compound, symmetry, case, functional, remark, result, experimental value
RbInS2, I4/mcm, "V_S^0, 32-atom cell, from the pure elements", r2SCAN meta-GGA, -, E_f 2.82 eV, -
cinnabar HgTe, P3121, "(10-10) surface, 9.6 Å film", DFT (PBE), -, ionisation energy 4.77 eV, HgTe (F-43m): ionisation energy 5.5 eV (photoelectric threshold)
Hg3Mg3SeS5, P31m, -, r2SCAN meta-GGA, doubtful: it includes the strain energy of another functional's geometry, formation energy from the elements -0.90 eV per atom, -
NiPt, -, "(110) film, about 8 Å thick ({100} on the underlying cubic axes)", DFT (PBE), -, density of electronic states g(E) within roughly 0.2 eV on either side of the Fermi level 1.654 states/eV per atom; spin polarization near the Fermi level -53.64 %; largest on-site spin moment 0.789 μ_B, -
zinc metasilicate, R32, "V_Zn^0, 40-atom cell", DFT (PBEsol), "doubtful: the moment doesn't fit the electron count, so bands are partly filled on this k-mesh", M_tot per cell 1.802 μ_B; largest on-site spin moment 0.172 μ_B, -
SiGe, R3m, "neutral Ge vacancy (next to 1 Ge and 3 Si), 32-atom cell, Ge-rich", DFT (PBEsol), doubtful: it includes the strain energy of another functional's geometry, E_f 3.15 eV, -
CaIn(100) surface, I4/mmm, 3.6 Å film, DFT (PBEsol), -, electron work function 4.10 eV, -
K8Se3S, Pm-3m, -, r2SCAN meta-GGA, -, bulk modulus B 18 GPa, -
InGaNAs, Pm, -, r2SCAN meta-GGA, doubtful: it includes the strain energy of another functional's geometry, formation energy from the elements -0.15 eV per atom, -
sodium chloride, -, "Cu_i^0, 32-atom cell, Na-rich", r2SCAN meta-GGA, doubtful: it includes the strain energy of another functional's geometry, E_f 4.70 eV, -
GaAlB3N5, R3m, "O_N (site 3 of 5), 20% O", DFT (PBEsol), -, a 2.752 Å; c-axis lattice parameter 40.06 Å; average distance from the dopant site to its 4 nearest neighbors 1.980 Å; per-atom volume change ΔV/V0 11.91 %, -
YMn6SnSi3Ge2, P-6m2, -, DFT (PBE), -, density ρ 6.751 g cm⁻³; average distance from each atom to its closest neighbor 2.542 Å; a 5.145 Å; c-axis lattice parameter 8.227 Å; mean interatomic distance between tin and its 8 nearest neighbouring atoms 2.677 Å; mean interatomic distance between silicon and its 8 nearest neighbouring atoms 2.679 Å, -
TiAg3(111) surface, Pm-3m, 9.4 Å film, DFT-LDA, doubtful: it includes the strain energy of another functional's geometry, surface energy 1.34 J/m², -
MgZnSe2, R3m, -, AM05, -, calculated largest eigenvalue gap in the neighborhood of the Fermi level 1.668 eV; calculated energy gap between occupied and unoccupied states 1.668 eV, -
Mg3ZnSe4, Pm-3m, -, DFT (PBE), -, VRH shear modulus G 39.45 GPa; Young's modulus (Voigt–Reuss–Hill average) 97.84 GPa; highest zone-center phonon frequency of the computed cell 212.8 cm-1; Poisson's ratio (Voigt–Reuss–Hill average) 0.240; longitudinal sound velocity vl (polycrystalline) 5.011 km s⁻¹; transverse wave speed cT in a polycrystalline solid 2.932 km s⁻¹, -
Zr2AlN3, I4/mmm, -, DFT (PBE), -, density of electronic states g(E) within roughly 0.2 eV on either side of the Fermi level 0.200 states/eV per atom, -
PtPdGe2, Pmn21, -, DFT (PBE), -, a 3.693 Å; b 5.817 Å; c-axis lattice parameter 6.235 Å; density ρ 11.08 g cm⁻³; average distance from each atom to its closest neighbor 2.513 Å; minimum interatomic distance 2.507 Å, -
rubidium bromide, -, "slab model of the (001) surface, about 10 Å thick", DFT (PBEsol), -, a 4.838 Å; average distance from each atom to its closest neighbor 3.403 Å; thickness between the outermost atoms 6.842 Å, -
AlIn3, I4/mmm, -, DFT (PBEsol), "doubtful: the k-mesh, or the interpolation on it, may be too coarse", average distance from each atom to its closest neighbor 3.159 Å; a 4.750 Å; c-axis lattice parameter 8.331 Å, -
CdTlIn3As4Se, R3m, -, DFT (PBE), -, formation energy from the elements -0.23 eV per atom, -
NbWS2Se2, -, 2D sheet, GFN1-xTB (tight binding), -, density of electronic states g(E) within roughly 0.4 eV on either side of the Fermi level 0.572 states/eV per atom, -
Sc3AlN4, Pmmm, -, MACE-MPA-0 (machine-learned potential), -, mean atomic volume 10.8 A^3/atom, -
TaW2MoSe8, P3m1, "Bi substituting for W (site 2 of 2), 25% Bi", PBE+D3(BJ), -, density of electronic states g(E) within roughly 0.4 eV on either side of the Fermi level 0.283 states/eV per atom, -
GeSiO4, C2221, "N substituting for O (site 2 of 2), 6.25% N", DFT (PBE), -, calculated largest eigenvalue gap in the neighborhood of the Fermi level 2.613 eV; calculated energy gap between occupied and unoccupied states 1.028 eV, -
rock-salt lead telluride, -, -, DFT-LDA, -, VRH shear modulus G 31.12 GPa; Young's modulus (Voigt–Reuss–Hill average) 77.01 GPa; second-order elastic constant C11 138.3 GPa; second-order elastic constant C12 4.18 GPa; second-order elastic constant C44 17.53 GPa; Poisson's ratio (Voigt–Reuss–Hill average) 0.237, "shear modulus 23.1 GPa, Young's modulus 56 GPa (cubic, 293 K, polycrystal average from single-crystal data), C11 107.2 GPa (single crystal, 298 K, adiabatic), C12 7 GPa (single crystal, 300 K), C44 13.43 GPa (single crystal, 303.2 K), Poisson's ratio 0.26"
ZnCd3Te4, P-43m, "H_i^0, 32-atom cell", PBE+D3(BJ), -, calculated largest eigenvalue gap in the neighborhood of the Fermi level 0.942 eV; calculated energy gap between occupied and unoccupied states 0.000 eV, -
Ga4TeSe3, P2/m, "2D sheet, 2 layers", PBE+rVV10L, -, ionisation energy 5.44 eV, -
lithium calcium silicate(100) surface, I-42m, 5.0 Å film, DFT (PBEsol), -, calculated band gap 3.57 eV, -
SiH, P-3m1, "sheet, 1 layer", r2SCAN+D3(BJ), -, calculated direct band gap 2.725 eV, -
Ga2AlInO6, R3, -, DFT (PBEsol), -, electron effective mass m* 0.25 m_e, -
BAl3P2As2, P3m1, "O_i^0, 32-atom cell, from the pure elements", SevenNet-l3i5 (machine-learned potential), doubtful, E_f -2.58 eV, -
PdNi(11-20) surface, P-6m2, 6.6 Å film, r2SCAN meta-GGA, -, magnetic moment per atom 0.59 μB/atom, -